Simulation summary

Formula  Space group  System  expt.  Method  Remark  Result
ordered HgSe0.25S0.25Te0.5  P4/mmm  -  -  DFT (r2SCAN)  -  enthalpy of formation 0.0 eV/atom
wurtzite InN  -  -  C12 = 104 GPa (298 K); InN (P63mc): C11 = 225 GPa (film, grazing-incidence inelastic x-ray scattering), C13 = 108 GPa (film, grazing-incidence inelastic x-ray scattering), C33 = 265 GPa (film, grazing-incidence inelastic x-ray scattering)  PET-MAD-S 1.6 (machine-learned potential)  -  G_H 54.56 GPa; aggregate Young's modulus Y (VRH) 144.8 GPa; elastic stiffness c11 220.6 GPa; elastic stiffness c12 111.5 GPa; elastic stiffness c13 91.58 GPa; elastic stiffness c33 223.9 GPa
fluorite MgF2  Fm-3m  -1% uniaxial strain parallel to [110]  -  DFT (PBE)  -  min. optical phonon freq. at Γ (imag. as negative) 217.6 cm^-1
SiSn  R-3m  -1% biaxial strain in the (11-20) plane  -  GFN1-xTB (tight binding)  -  strain energy per atom 1.704 meV/atom; average in-plane stress (σ_xx + σ_yy)/2 (tensile > 0) -0.997 GPa
ordered TiSe0.5S0.5  P-6m2  -  -  DFT (PBE)  without LO-TO splitting  highest optical phonon frequency at Γ 310 cm^-1
GeSi2N4  P2_1/m  (001) in-plane biaxial strain of +0.8%  -  DFT (PBE)  -  V/N 11 Å3/atom
ordered Hf0.25Zr0.75S2  P-43m  -  -  DFT-LDA  without LO-TO splitting  highest optical phonon frequency at Γ 392 cm^-1
CoCu  Pm-3m  -  -  DFT (PBE)  doubtful: it includes the strain energy of another functional's geometry  enthalpy of formation 0.3 eV/atom
ordered Sc0.5In0.5N  R-3m  (0001) in-plane biaxial strain of -1%  -  r2SCANh  -  computed direct band gap 3.556 eV
YAlN2  P-4m2  -  -  DFT (PBEsol)  -  enthalpy of formation -1.3 eV/atom
ordered Sn0.25Ge0.25Si0.5O2  Imm2  -  -  DFT (PBEsol)  -  lattice parameter a 6.179 Å; cell length b 6.321 Å; c 5.761 Å; volumetric mass density 5.543 g/cc; mean NN distance 1.812 Å; shortest Ge–neighbor distance in the first coordination shell 1.886 Å
K3Mo2O7Br  P6_3/mmc  -  -  AM05  -  harmonic mean of the directional hole effective masses 7.944 m0
Cr3Fe3Sn2  Amm2  -  -  DFT (PBE)  -  electronic density of states near the Fermi level (within about 0.2 eV) 0.826 states/eV per atom; spin polarisation near the Fermi level 13.97 %; largest atomic spin magnetic moment 2.030 μB
TiMoN2  Pmm2  -  -  MACE-MPA-0 (machine-learned potential)  -  enthalpy of formation -0.9 eV/atom
ordered SnTe0.5S0.5  P4/mmm  -  -  MACE-MPA-0 (machine-learned potential)  -  V/N 29 Å3/atom
K2NiF4-type K2MnF4  -  -  -  DFT-LDA  doubtful  harmonic mean of the directional hole effective masses 6.215 m0
ordered ZnS0.5Se0.5  P-4m2  (110) in-plane biaxial strain of +2.4%  -  Stillinger-Weber (force field)  -  strain energy per atom 9.108 meV/atom; average in-plane stress (σ_xx + σ_yy)/2 (tensile > 0) 2.771 GPa
Al3As2Sb  Pm  -  -  MACE-MPA-0+D3(BJ) (machine-learned potential)  -  Debye temperature derived from elastic moduli 317.5 K
BiSb3Se6  R3m  -  -  PBE+D3(BJ)  -  enthalpy of formation -0.3 eV/atom
Sr2ZrTiO6  P4/mmm  at 10 GPa  -  DFT (PBEsol)  -  electron band mass 0.57 m0
La2YAl3O9  Cmmm  -  -  DFT (PBE)  -  electron band mass 0.54 m0
HfSSe  -  sheet, +1% biaxial strain in its plane  -  DFT-LDA  -  electron affinity (EA) 5.3 eV
HfTa2Nb2N5  I4/mmm  ordering with I4mm symmetry, 0% of pairs unlike  -  DFT (PBEsol)  -  volumetric mass density 12.34 g/cc; mean NN distance 2.174 Å
Cd3Zn2S3Se2  R3m  -1.5% uniaxial strain along [1-100]  -  mBJ  -  electron band mass 0.22 m0